Na3InAs2 (P21/c): calculated and measured properties

Volume. Calculations give 23.75 Å³/atom with r²SCAN. Experiment gives 23.91 Å³/atom (diffraction).